Computed values

formula; symmetry; case; method; remark; result; experimental value
Mg3ZrPd4; P4/mmm; neutral Mg vacancy (8-fold site), 32-atom cell, from the pure elements; GGA-PBEsol; -; energy of formation 2.36 eV; -
Sr2Mg3Ag2; C2/m; Zn substituting for Mg (next to 4 Ag and 2 Mg), 1 in 12; MS0; -; average DOS within approximately ±0.4 eV of the Fermi level 0.522 states/eV per atom; -
Mg14InGa; P4/mmm; neutral Mg vacancy (site 3 of 5), 64-atom cell; r²SCAN; -; "mean radial displacement of the defect's first coordination shell (positive outward) -0.049 Å; largest displacement of a host atom 0.166 Å"; -
GeSi3; P3m1; neutral Si vacancy (site 4 of 6), 32-atom cell; r²SCAN; doubtful: this method may have relaxed the cell to another structure than the given one; "theoretical largest gap near EF 0.744 eV; theoretical energy gap between occupied and unoccupied states 0.744 eV"; -
ordered Sc0.5In0.5N; P3m1, no. 156; calcium replacing scandium (site 2 of 2), 1 in 8; r²SCAN; -; "unit-cell edge length a 3.567 Å; c-axis lattice parameter 11.00 Å; avg. dopant–NN distance (4 neighbors) 2.290 Å; volumetric strain based on volume per atom 2.041 %"; -
GaInSSe2; R3m, no. 160; 2D slab, 2 layers; vdW-DF2; -; cleavage energy 0.27 J/m^2; -
La6Co2Pd; P-31m; (11-20) surface, 10.4 Å film; GGA-PBEsol; -; average DOS within approximately ±0.2 eV of the Fermi level 1.090 states/eV per atom; -
At3KRb2; P-3m1, no. 164; (11-20) slab, 7.8 Å film; BEEF-vdW; -; ionization potential (IP) 5.10 eV; -
Co7Fe2Sc3; R-3m, no. 166; -; r²SCAN; -; "average DOS within approximately ±0.4 eV of the Fermi level 0.801 states/eV per atom; spin polarisation near the Fermi level -55.54 %; maximum site-projected spin moment 2.658 Bohr magnetons"; -
ordered Mg0.5Cd0.5Se; Cm, no. 8; -; HSE; -; "unit-cell edge length a 14.19 Å; unit-cell parameter b 4.284 Å; c-axis lattice parameter 7.391 Å; density 4.426 g/cc; mean nearest-neighbour (NN) spacing 2.597 Å; ∠(a, c) of the conventional cell 100.1 degrees"; -
Sr2CoWO6; P21/c; neutral Co vacancy, 40-atom cell; HISS; doubtful: the result may owe much to the strain of another method's geometry; "M_tot per cell 7 Bohr magnetons; maximum site-projected spin moment 3.026 Bohr magnetons"; -
Br5Fr2NbSe; I4mm, no. 107; -; PET-MAD-S 1.6+D3(BJ) (machine-learned potential); -; cell volume per atom 34.5 Å^3/atom; -
Hf2ZrRhAu2Al3; Amm2; neutral Hf-on-Au antisite, 36-atom cell, from the pure elements; r²SCAN; -; energy of formation 3.57 eV; -
WMoC2; Imm2; (100) surface, 5.8 Å film; r2SCAN+rVV10; -; theoretical electronic band gap 0.00 eV; bulk WMoC2 (hexagonal, P-6m2): band gap 0 eV (a metal, no gap)
B2 AlCo; -; -; GGA-PBEsol; -; average DOS within approximately ±0.4 eV of the Fermi level 0.477 states/eV per atom; -
Ag3GePd12; P4/mmm, no. 123; neutral germanium on the silver site (site 2 of 2), 32-atom cell, from the pure elements; MACE-MPA-0 (machine-learned potential); -; energy of formation -1.77 eV; -
YHf2Zr3N6; C2/m; (100) surface, 6.9 Å film; GGA-PBEsol; -; average DOS within approximately ±0.2 eV of the Fermi level 0.266 states/eV per atom; -
BiCu2Sc2; P4/mbm, no. 127; neutral copper vacancy, 30-atom cell, from the pure elements; GAM; doubtful: it includes the strain energy of another functional's geometry; energy of formation 0.73 eV; -
GeNbO6Sc; P42nm, no. 102; iron replacing germanium, 12.5% Fe; HSE; -; "theoretical largest gap near EF 2.095 eV; theoretical energy gap between occupied and unoccupied states 2.095 eV; M_tot per cell 4 Bohr magnetons; maximum site-projected spin moment 3.438 Bohr magnetons"; -
Ba3C3IrN3; P63/m, no. 176; -; DD-r2SCANH; -; "theoretical largest gap near EF 1.509 eV; theoretical energy gap between occupied and unoccupied states 1.509 eV"; -
Ca2CuPd2; -; (100)-oriented film, about 7 Å thick (on the ordered crystal's own axes); HSE; -; theoretical electronic band gap 0.00 eV; -
FePtCu2; P4mm; -; EAM (force field); without LO-TO splitting; ω_max(Γ) 272 cm⁻¹; -
BiPt9Sn2; P4/mmm, no. 123; neutral carbon in an interstitial position, 24-atom cell, from the pure elements; optB88-vdW; doubtful: it includes the strain energy of another functional's geometry; energy of formation 3.30 eV; -
B3N2P; Cmcm, no. 63; -; r2SCAN+rVV10; -; average distance from P to its 3 nearest neighbors 1.819 Å; -
Cs2SbTl; Imm2, no. 44; (100) slab, 11.5 Å film; HSE; -; conduction band minimum below the vacuum level 1.65 eV; -
Ta8Ge5; R-3m; -; r2SCAN+SOC; -; average DOS within approximately ±0.4 eV of the Fermi level 0.541 states/eV per atom; -
Al2As2Ga3InSb4; C2, no. 5; -; r²SCAN; -; average DOS within approximately ±0.4 eV of the Fermi level 0.354 states/eV per atom; -
F6InScSn; P3, no. 143; 2D slab, 1 layer; r2SCAN+rVV10; doubtful; ionization potential (IP) 7.40 eV; -
Hg3Se4Tl2; C2/c, no. 15; sulfur replacing selenium (site 1 of 2), 1 in 16; HSE; -; "theoretical largest gap near EF 2.042 eV; theoretical energy gap between occupied and unoccupied states 2.042 eV"; undoped Hg3Se4Tl2 (C2/c): optical gap 1.57 eV (at an unstated temperature)
AuNi; P4/nmm, no. 129; (001) slab, 20.8 Å film; HSE; doubtful; work function 4.79 eV; -
CaMg2N2; P-3m1; Si substituting for N, 1 in 12; GGA-PBEsol; -; "M_tot per cell 1.001 Bohr magnetons; maximum site-projected spin moment 0.191 Bohr magnetons"; -
GeLaPt2; Pnma, no. 62; (100) slab, 11.4 Å film; HISS; doubtful: it includes the strain energy of another functional's geometry; specific surface energy 1.52 J/m^2; -